DFT results

formula, symmetry, system, functional, mean atomic volume [Å³ per atom], experiment
K4Ta3NbO12, Im-3m, +1% biaxial strain in the (111) plane, HSE, 13, -
hcp Ar, P63/mmc, -, PBEsol+D3(BJ), 39, -
MgMn4Se2Te3, "I-4m2, tetragonal", FM spin arrangement, r²SCAN, 30, -
rutile-type silicon(IV) oxide, -, -, DFT-LDA, 8, volume = 7.76 Å³/atom (diffraction)
titanium chromium nitride (Ti4CrN4), "I4/m, tetragonal", -, r²SCAN+rVV10, 10, -
GePtO4, "I41md, tetragonal", -, GGA-PBEsol, 10, -
intermetallic Co9AuSn2, "P-3m1, trigonal", -, GGA-PBEsol, 12, -
C4H4O2, P-1, at 4 GPa, r²SCAN+D3(BJ), 8, "C4H4O2 (P-1) at ambient pressure: volume = 10.54 Å³/atom (154 K, diffraction)"